Computed values

- C15 ZrW₂, (001)-plane biaxial strain: -3.6%: MACE-MPA-0 (machine-learned potential) (remark: without LO-TO splitting) maximum zone-center phonon frequency (no LO-TO splitting) 211 cm⁻¹
- aluminium antimonide, cell parameters taken from GaSb: PBE+SOC (remark: without LO-TO splitting) maximum zone-center phonon frequency (no LO-TO splitting) 307 cm⁻¹; vs experiment: unstrained AlSb (F-43m): highest zone-centre phonon = 319 cm⁻¹ (infrared reststrahlen reflectivity)
- B2 N1 P1 [P3m1]: PET-OMat-S (machine-learned potential) (remark: without LO-TO splitting) maximum zone-center phonon frequency (no LO-TO splitting) 960 cm⁻¹
- bismuth tellurium chloride, free-standing 2D crystal, uniaxial Δa/a0 = +1.6% at fixed transverse dimensions, with a the shortest lattice vector: SevenNet-0 (machine-learned potential) (remark: without LO-TO splitting) maximum zone-center phonon frequency (no LO-TO splitting) 169 cm⁻¹
- lithium gallium disulfide [P3m1]: DFT (PBE) (remark: without LO-TO splitting) maximum zone-center phonon frequency (no LO-TO splitting) 452 cm⁻¹
- α-dirhodium trioxide, +3% biaxial strain in (0001), no Poisson relaxation: r²SCAN+D3(BJ) (remark: without LO-TO splitting) maximum zone-center phonon frequency (no LO-TO splitting) 569 cm⁻¹
- Ba2ZrTiO6 [Fm-3m], +1% biaxial strain in the (001) plane: r2SCAN meta-GGA (remark: without LO-TO splitting) maximum zone-center phonon frequency (no LO-TO splitting) 766 cm⁻¹
- As2 Ga3 Sb1 [Imm2]: MACE-MPA-0+D3(BJ) (machine-learned potential) (remark: without LO-TO splitting) maximum zone-center phonon frequency (no LO-TO splitting) 255 cm⁻¹
- Ba2HgZnO4 [P4/mmm], -1% biaxial strain in the (001) plane: DFT (PBE) (remark: without LO-TO splitting) maximum zone-center phonon frequency (no LO-TO splitting) 585 cm⁻¹
- S1 Se1 Zr1 [P3m1], +2.4% axial strain in the [112̄0] direction: GFN1-xTB (tight binding) (remark: doubtful: it relaxed to a cell whose proportions differ from the given one's by over 8%; without LO-TO splitting) maximum zone-center phonon frequency (no LO-TO splitting) 243 cm⁻¹
- alpha-trilithium nitride, (0001)-plane biaxial strain: -0.5%: DFT (PBEsol) (remark: without LO-TO splitting) maximum zone-center phonon frequency (no LO-TO splitting) 685 cm⁻¹
- Ga1 In1 S2 [P6₃mc]: PET-OMat-S+D3(BJ) (machine-learned potential) (remark: without LO-TO splitting) maximum zone-center phonon frequency (no LO-TO splitting) 318 cm⁻¹
- Ge1 Hf1 O4 [F4̄3m]: MACE-MPA-0 (machine-learned potential) (remark: without LO-TO splitting) maximum zone-center phonon frequency (no LO-TO splitting) 914 cm⁻¹
- B1 indium monoarsenide: DFT (PBEsol) (remark: without LO-TO splitting) maximum zone-center phonon frequency (no LO-TO splitting) 122 cm⁻¹; vs experiment: InAs (F-43m): highest zone-centre phonon = 214.8 cm⁻¹
- Al1 I1 Mg1 Se2 [P2/m]: TPSS (remark: without LO-TO splitting) maximum zone-center phonon frequency (no LO-TO splitting) 371 cm⁻¹
- N2 Sr2 Zn1 [I4/mmm]: optB88-vdW (remark: without LO-TO splitting) maximum zone-center phonon frequency (no LO-TO splitting) 639 cm⁻¹
- B2 Ga1 N3 [Imm2], (001)-plane biaxial strain: -1.6%: DFT (PBEsol) (remark: without LO-TO splitting) maximum zone-center phonon frequency (no LO-TO splitting) 990 cm⁻¹
- Al2 Ti1 W1 [Pmmm]: EAM (force field) (remark: without LO-TO splitting) maximum zone-center phonon frequency (no LO-TO splitting) 280 cm⁻¹
- O6 Pb1 Sr1 Ti2 [Amm2]: SevenNet-l3i5 (machine-learned potential) (remark: without LO-TO splitting) maximum zone-center phonon frequency (no LO-TO splitting) 688 cm⁻¹
- mercury difluoride [P4₂/mnm]: DFT-LDA (remark: doubtful: it relaxed to a cell whose proportions differ from the given one's by over 8%; without LO-TO splitting) maximum zone-center phonon frequency (no LO-TO splitting) 490 cm⁻¹
- As1 Br1 Ca1 Sr1 [P4/mmm]: DFT (PBE) (remark: without LO-TO splitting) maximum zone-center phonon frequency (no LO-TO splitting) 168 cm⁻¹
- Cd1 Hg1 Se1 Te1 [R3m], +3% biaxial strain in (0001), no Poisson relaxation: Stillinger-Weber (force field) (remark: without LO-TO splitting) maximum zone-center phonon frequency (no LO-TO splitting) 227 cm⁻¹
- Ge3C [P-6m2]: DFT-LDA (remark: without LO-TO splitting) maximum zone-center phonon frequency (no LO-TO splitting) 849 cm⁻¹
- Al1 Ga1 N1 P1 [R3m]: PBEsol+D3(BJ) (remark: without LO-TO splitting) maximum zone-center phonon frequency (no LO-TO splitting) 544 cm⁻¹
- La3 N1 Pb1 [Pm3̄m], under an applied pressure of 1 GPa: DFT-LDA (remark: without LO-TO splitting) maximum zone-center phonon frequency (no LO-TO splitting) 346 cm⁻¹
- Mg2 O5 Zn3 [Cm]: SevenNet-l3i5 (machine-learned potential) (remark: without LO-TO splitting) maximum zone-center phonon frequency (no LO-TO splitting) 563 cm⁻¹
- C2 Cs1 Lu1 O6 [C2/c], under an applied pressure of 20 GPa: DFT (PBEsol) (remark: without LO-TO splitting) maximum zone-center phonon frequency (no LO-TO splitting) 1602 cm⁻¹
- H2 O6 Te1 Zr1 [R3̄]: MACE-MPA-0 (machine-learned potential) (remark: without LO-TO splitting) maximum zone-center phonon frequency (no LO-TO splitting) 1249 cm⁻¹
- NBT [P4mm], (001)-plane biaxial strain: +1%: DFT-LDA (remark: without LO-TO splitting) maximum zone-center phonon frequency (no LO-TO splitting) 797 cm⁻¹
- copper aluminium ditelluride [I4̄2d], -1.2% axial strain in the [110] direction: DFT (PBEsol) (remark: without LO-TO splitting) maximum zone-center phonon frequency (no LO-TO splitting) 326 cm⁻¹
- aluminium arsenide, +1.5% axial strain in the [001] direction: DFT (PBE) (remark: without LO-TO splitting) maximum zone-center phonon frequency (no LO-TO splitting) 345 cm⁻¹; vs experiment: unstrained AlAs (zinc blende, F-43m): highest zone-centre phonon = 363 cm⁻¹ (Raman)
- Hg1 S5 Zn4 [I4̄m2]: DFT-LDA (remark: without LO-TO splitting) maximum zone-center phonon frequency (no LO-TO splitting) 348 cm⁻¹